Simulation summary

1. KAu(NO3)4 in P21/c, monoclinic: r2SCAN m* of holes at 14° from the c-axis 33 m₀, mh* (∥ b) 42 m₀
2. Pb5V3O12Cl in P63/m: HSE06 calculated band-gap energy 3.89 eV; vs experiment: band gap 2.99 eV (powder, diffuse reflectance)